Simulation summary

Mn3Zn11 in Immm, -3% (001) biaxial strain, out-of-plane dimension fixed
functional: PBEsol
density of states within about 0.4 eV of the Fermi energy: 0.508 states/eV per atom
near-E_F spin polarization: -22.70 %
maximum local spin moment: 3.066 μ_B
strain energy per atom: 19.53 meV per atom
average in-plane stress (tensile positive): -8.195 GPa

MgAl2GeN4 in I-42m
functional: PBEsol
remark: without LO-TO splitting
highest optical phonon frequency at Γ: 725 cm⁻¹

Rb2MgHgF6 in Fm-3m
functional: TASK
electron effective mass: 0.88 m₀

WCo2Zn in P4/mmm
functional: PBEsol
bulk modulus B: 234 GPa

HfZr2N in Cmmm
functional: r2SCAN
volume per atom: 17.8 Å^3/atom

Co4NiCu3 in R-3m
functional: r2SCAN
density of states within about 0.2 eV of the Fermi energy: 0.827 states/eV per atom
near-E_F spin polarization: -64.57 %
maximum local spin moment: 1.879 μ_B

NbCo2B4 in Immm
functional: TM
density of states within about 0.2 eV of the Fermi energy: 0.276 states/eV per atom

Ni2Cu7Sn3 in P3m1, 5 GPa
functional: PBEsol
calculated band-gap energy: 0.00 eV

C10H6F6N2O2 in P-1, 4 GPa
functional: r²SCAN+D3(BJ)
harmonic mean of the directional hole effective masses: 2.671 m₀

chalcopyrite MgSiN2 in I-42d, +2.4% biaxial strain in the (001) plane, other dimensions held
functional: PBEsol
calculated band-gap energy: 3.38 eV
experiment: unstrained MgSiN2 (wurtzite-type superstructure, orthorhombic, Pna21): band gap 5.6 eV (powder, X-ray absorption and emission spectroscopy)

HfSn4Se10 in P-3m1, +0.5% biaxial strain in the (0001) plane
functional: LDA
harmonic mean of the directional hole effective masses: 0.687 m₀

IrCoSi in P4/nmm
functional: mBEEF
density of states within about 0.2 eV of the Fermi energy: 0.869 states/eV per atom